[r²SCAN+rVV10] BaHfCl6 in P63/m: cell volume per atom = 29.8 A^3/atom
[r²SCAN+D4] AuGaCl5 in C2: cell volume per atom = 28.8 A^3/atom
[DFT (PBE)] Sc3Ir2Ga3 in P-6m2: cell volume per atom = 18.1 A^3/atom
[r²SCAN+rVV10] GeBr2 in P-3m1: cell volume per atom = 29.1 A^3/atom; vs lab value: GeBr2 (P21/c): volume = 30.49 Å³/atom (diffraction)
[vdW-DF-cx] NaTaNbSe4 in P3m1: cell volume per atom = 21.6 A^3/atom
[DFT (r2SCAN)] YbHfO3 in R3c: cell volume per atom = 13.1 A^3/atom
[DFT (r2SCAN)] CsBi2 in P-3m1, no spin: cell volume per atom = 47.4 A^3/atom
[DFT (r2SCAN)] Sr2CuO2F2 in I4/mmm: cell volume per atom = 14.3 A^3/atom
[r²SCAN+rVV10] Yb4Sb2O in I4/mmm: cell volume per atom = 24.2 A^3/atom
[r²SCAN+rVV10] Sc3PS2I2 in Immm: cell volume per atom = 26.3 A^3/atom
[DFT (r2SCAN)] Li4TiTcO6 in C2: cell volume per atom = 9.0 A^3/atom
[DFT (PBE)] Ti3AuO in Pm-3m: cell volume per atom = 14.1 A^3/atom